Calculated properties

Rb2ScReO6 (P-31c) / HSE06 / calculated band gap 3.72 eV
trigonal yttrium oxide sulfide / an optimally tuned hybrid with spin-orbit coupling / calculated band gap 4.92 eV; vs expt.: band gap = 4.7 eV
dipotassium dicarbonate (P21) / r²SCAN / calculated band gap 5.65 eV
KBi2Cl7 (P1) / HSE06 / calculated band gap 3.68 eV
Au3Cs3As2 (R-3m) / HSE06 / calculated band gap 1.91 eV
Nb2PdS6 (C2/m) / HSE06 / calculated band gap 0.00 eV
Cs2CdS2 (Ibam) / HSE06 / calculated band gap 3.30 eV
Cu3CsS2 (P-3m1) / HSEsol / calculated band gap 2.61 eV
TlSrF3 (P4/nmm) / an optimally tuned hybrid with spin-orbit coupling / calculated band gap 5.75 eV
YLi6Sb3 (R-3m) / HSE06 / calculated band gap 0.46 eV
defect chalcopyrite mercury gallium sulfide / r2SCANh / calculated band gap 2.67 eV; vs expt.: band gap = 2.84 eV
AgTi4 (I4/mmm), ISPIN = 1 / r²SCAN / calculated band gap 0.00 eV
IrAsTe2Cl (P21) / HSE06 / calculated band gap 0.99 eV
WTaKO6 (R3), ISPIN = 1 / r²SCAN / calculated band gap 4.39 eV
Al14Ni6Ce3Ge6 (P-3m1) / r²SCAN / calculated band gap 0.00 eV
AuLuSe2 (P2/c) / HSE06 / calculated band gap 1.86 eV